Computed values

With r²SCAN, we obtain for Re3Rh in P63/mmc a shear modulus of 187 GPa and a tensile modulus of 478 GPa. With r²SCAN, we obtain for Cu2CoSnSe4 in I-42m a shear modulus of 27 GPa and a tensile modulus of 71 GPa. When it is measured, the Young's modulus is 60.2 GPa (polycrystal, 97% dense, from ultrasonic speeds of sound). With r²SCAN, we obtain for BaO4H2 in #2 a shear modulus of 26 GPa and a tensile modulus of 66 GPa. Calculations on ZrMgN2 in #141 with r²SCAN yield a shear modulus of 142 GPa and a tensile modulus of 345 GPa. Calculations on Zn3Pt2Li2Na in #160 with r²SCAN yield a shear modulus of 24 GPa and a tensile modulus of 65 GPa. Calculations on MoZr4Si3 in #140 with r²SCAN yield a shear modulus of 80 GPa and a tensile modulus of 205 GPa. With r²SCAN, we obtain for TaLiO2 in #194 a shear modulus of 119 GPa and a tensile modulus of 290 GPa. Calculations on D022 TlPd3 with r²SCAN yield a shear modulus of 42 GPa and a tensile modulus of 114 GPa. Calculations on BeNi3Ti3P2 in #189 with r²SCAN yield a shear modulus of 119 GPa and a tensile modulus of 296 GPa. Calculations on Fe4ZrP12 in #204 with r²SCAN yield a shear modulus of 135 GPa and a tensile modulus of 321 GPa. With GGA-PBE, we obtain for ReMn3 in Pm-3n a shear modulus of 93 GPa and a tensile modulus of 242 GPa. Calculations on NaBF4 in #20 with GGA-PBE yield a shear modulus of 1.3 GPa and a tensile modulus of 3 GPa. With r²SCAN, we obtain for NiTa2B2H in #127 a shear modulus of 146 GPa and a tensile modulus of 373 GPa. With r²SCAN, we obtain for MoVB4 in #11 a shear modulus of 241 GPa and a tensile modulus of 568 GPa. With r²SCAN+rVV10, we obtain for beta-AgMgSb a shear modulus of 19 GPa and a tensile modulus of 53 GPa. Experimentally, AgMgSb (I-4c2) has a Young's modulus of 55 GPa (polycrystal, nanostructure, indentation). With r²SCAN, we obtain for Zn2Ir4CaGe2 in #139 a shear modulus of 81 GPa and a tensile modulus of 208 GPa. Calculations on CoYbH3 in #221 with r²SCAN yield a shear modulus of 68 GPa and a tensile modulus of 168 GPa. With r²SCAN, we obtain for HfU2 in #191 (spin-unpolarized) a shear modulus of 102 GPa and a tensile modulus of 237 GPa. Calculations on MnCaO3 in #62 with r²SCAN+U yield a shear modulus of 114.4 GPa and a tensile modulus of 287 GPa. With GGA-PBE, we obtain for C15 Pt2La a shear modulus of 60 GPa and a tensile modulus of 158 GPa. Calculations on Mo2WSi6 in #139 with r²SCAN yield a shear modulus of 200.5 GPa and a tensile modulus of 463 GPa. With r²SCAN, we obtain for Mo3WLaN5 in #47 a shear modulus of 172 GPa and a tensile modulus of 419 GPa. Calculations on Mo2Hf in #227 with GGA-PBE yield a shear modulus of 67.3 GPa and a tensile modulus of 181 GPa. Calculations on BaMn(CO3)2 in R-3c with r²SCAN yield a shear modulus of 23 GPa and a tensile modulus of 63 GPa.